DFT results

| crystal | space group | system | theory | remark | result | lab value |
|---|---|---|---|---|---|---|
| Nb1 Se2 Te2 W1 | P3m1 | - | LDA | - | volume 22.6 Å³/atom | - |
| rock-salt BaTe | - | - | PBE | - | hole mass (harmonic mean over directions) 0.388 m_e | - |
| ordered Ge₀.₇₅Sn₀.₂₅ | P3m1 | - | r2SCAN | - | lattice constant a 4.162 Å; lattice constant c 6.885 Å; density 5.412 g/cm³; mean distance to the nearest neighbour 2.515 Å; mean distance from Ge to its 4 nearest neighbours 2.545 Å | - |
| In1 O2 Se2 Tl1 Y2 | Pmm2 | (1+1) SL | PBE0@PBE | - | theoretical band gap 1.57 eV | - |
| Co4 Fe1 Mn1 Ni2 | P3m1 | (1+1) SL | SevenNet-0 (machine-learned potential) | - | shear modulus (Hill average) 72.76 GPa; Young's modulus (Hill average) 195.5 GPa; elastic constant C11 272.0 GPa; elastic constant C12 151.3 GPa; elastic constant C13 157.5 GPa; elastic constant C33 440.3 GPa | - |
| Bi1 S4 Sb1 Sn1 | - | 2D sheet, two monolayers in the same orientation, sulfur above antimony | rev-vdW-DF2 | doubtful | ionization energy 5.94 eV | - |
| Mn1 S2 | - | 2D sheet | PBEsol | not the ground state | net magnetic moment 0.94 μB/atom | - |
| rock-salt SrS | Fm-3m | - | HSE06@PBE | - | theoretical band gap 3.57 eV | band gap 4.3 eV (face-centred cubic) |
| Al2 As1 B2 N2 P1 | P6̄m2 | (1+1) SL | PET-OMat-S+D3(BJ) (machine-learned potential) | - | elastic constant C44 6.37 GPa | - |
| MoSiC2 | P63mc | - | LDA | - | formation energy 0.29 eV/atom | - |
| ordered Mg₀.₂₅Zn₀.₂₅Cd₀.₅Te | Pmm2 | (1+1) SL | BLYP | - | theoretical band gap 1.19 eV | - |
| Ge1 Si1 Sn1 | Pmma | (1+1) SL | SevenNet-l3i5 (machine-learned potential) | - | volume 25.8 Å³/atom | - |
| A15 Nb₃Sn | - | - | LAK | - | volume 19.8 Å³/atom | volume 18.33 Å³/atom (diffraction) |
| NbS2 | - | sheet, two layers, turned 180°, S over Nb | PBE+D2 | - | density of states within about 0.2 eV of the Fermi level 0.584 states/eV per atom | - |
| Ge4 La1 Y1 | P6/mmm | (2+2) SL | PBE | - | theoretical band gap 0.00 eV | - |
| LaLuGeI2 | - | sheet, two layers, turned 180°, I over Lu | PBE+D3(BJ) | doubtful | electron affinity 4.27 eV | - |
| Li3 P1 S2 Se2 | P4̄2m | (2+2) SL | HSE06@PBE | - | theoretical band gap 2.88 eV | - |
| ordered Li₃OBr₀.₅Cl₀.₅ | P4/mmm | (1+1) SL | LDA | doubtful | hole mass (harmonic mean over directions) 1.060 m_e | - |
| ordered GeS₀.₂₅Se₀.₂₅Te₀.₅ | Pm | - | rev-vdW-DF2 | - | formation energy -0.16 eV/atom | - |
| Co1 O2 | - | 2D sheet, two stacked monolayers, same orientation, oxygen above deeper-lying oxygen | rev-vdW-DF2 | - | density of states within about 0.2 eV of the Fermi level 0.842 states/eV per atom; spin polarisation near the Fermi level -56.61 %; largest spin moment on one atom 0.638 μB; binding energy of the two layers 0.338 J/m² | - |
| N4 Nb2 Ta1 V1 | Pmm2 | (1+1) SL | PET-OMat-S (machine-learned potential) | - | volume 10.5 Å³/atom | - |
| Al2 Co2 Nb1 Pt2 Ti1 | Pmmm | (2+2) SL | PBEsol | - | formation energy -0.55 eV/atom | - |
| otavite (CdCO₃) | R3̄c | - | PBE | - | hole mass (harmonic mean over directions) 1.681 m_e | - |
| PdPtGeSi | Pm | 1 + 1 superlattice | PBE | - | density of states within about 0.4 eV of the Fermi level 0.273 states/eV per atom | - |
| ordered CdS₀.₅Se₀.₅ | P3m1 | - | PBEsol | - | hole mass (harmonic mean over directions) 0.217 m_e | - |
| Hf1 O1 S1 Zr1 | P6̄m2 | (2+2) SL | optB88-vdW | - | density of states within about 0.4 eV of the Fermi level 0.152 states/eV per atom | - |
| Ce1 Hf1 O4 | P4/mmm | (1+1) SL | MACE-MPA-0+D3(BJ) (machine-learned potential) | - | shear modulus (Hill average) 74.58 GPa; Young's modulus (Hill average) 201.2 GPa; Poisson's ratio (Hill average) 0.349; longitudinal speed of sound in a polycrystal 6.039 km/s; transverse speed of sound in a polycrystal 2.911 km/s; elastic Debye temperature 425.2 K | - |
| ordered Cd₀.₇₅Zn₀.₂₅Te₀.₂₅S₀.₂₅Se₀.₅ | Pm | (1+1) SL | PBEsol | doubtful: the cells may differ in a second way, such as a distortion that only some of them made, so their differences needn't come from the stated change | mean electron effective mass 0.08 m_e | - |
| P1 Se1 Th1 | P4/nmm | - | MACE-MPA-0 (machine-learned potential) | - | volume 23.1 Å³/atom | - |
| ordered K₀.₅Li₀.₅Cl₀.₅I₀.₅ | R3m | - | PBE+D3 | - | theoretical band gap 3.75 eV | - |
| As1 B2 In2 N2 Sb1 | R3m | (1+1) SL | PBEsol | - | density of states within about 0.4 eV of the Fermi level 0.086 states/eV per atom | - |
| Ga1 Se1 | - | 2D sheet | HSE06 | - | ionization energy 6.39 eV | - |